crystal	symmetry	system	method	remark	result	expt.
In4Se3S	P3m1	-	PET-OMAD-S+D3(BJ) (machine-learned potential)	-	volume per atom 26.6 Å3/atom	-
monoclinic Mg$_{2}$ZnO$_{3}$	C2/m	+1.5% (001) biaxial strain, out-of-plane dimension fixed	PBE	-	CBM effective mass 0.28 mₑ	-
trigonal Mg$_{3}$SeTe$_{2}$	P3m1	-	PBE+D3(BJ)	-	formation enthalpy -0.92 eV per atom	-
hexagonal ZrCo$_{6}$Ge$_{3}$Si$_{3}$	P-6m2	+2% (0001) biaxial strain, out-of-plane dimension fixed	PBEsol	doubtful	ΔE vs. the undeformed cell 12.99 meV per atom	-
tetragonal MgZnO$_{2}$	P-4m2	-	WC	-	theoretical E$_{g}$ (direct) 1.900 eV	MgZnO2 (alloy, P63mc): band gap 4.5 eV (film)
trigonal TiTaNbN$_{3}$	P3m1	-	SCAN	-	electronic density of states near the Fermi level (within about 0.2 eV) 0.416 states/eV per atom	-
La5Mn4AuAl15	I4mm	-	PBE	-	largest local magnetic moment (spin contribution) 3.280 μ_B	-
tetragonal Ba$_{2}$NbSnO$_{6}$	P4/mmm	-	PBEsol	-	electronic density of states near the Fermi level (within about 0.2 eV) 0.191 states/eV per atom	-
FeCo2NiB4	Pm	-1% biaxial strain in the (010) plane	LDA	-	theoretical energy gap 0.00 eV	-
2H-SiGe	-	at 2 GPa	r2SCAN	-	volume per atom 20.8 Å3/atom	-
orthorhombic TiAlB$_{4}$	Pmmm	constrained to the ZrAlB$_{4}$ lattice	PBE	-	⟨d$_{NN}$⟩ 2.006 Å; mean distance d$_{avg}$ of the 12 nearest atoms from the Ti site 2.473 Å	-
InGaSe$_{2}$	-	2D sheet	PBE	doubtful	ionization potential (IP) 5.93 eV	-
tetragonal LaCoCuSi$_{2}$	I-4m2	-	PBE	doubtful: it includes the strain energy of another functional's geometry	formation enthalpy -0.57 eV per atom	-
monoclinic SnSi$_{4}$C$_{2}$Ge$_{3}$	Cm	under uniaxial strain of -1% in the [001] direction	optB88-vdW	-	electronic density of states near the Fermi level (within about 0.2 eV) 0.054 states/eV per atom	-
rhombohedral RuH$_{3}$	R-3c	-	PBE	-	volume per atom 6.5 Å3/atom	-
InGe2SbS5	-	sheet	SCAN	doubtful	electron affinity (EA) 4.53 eV	-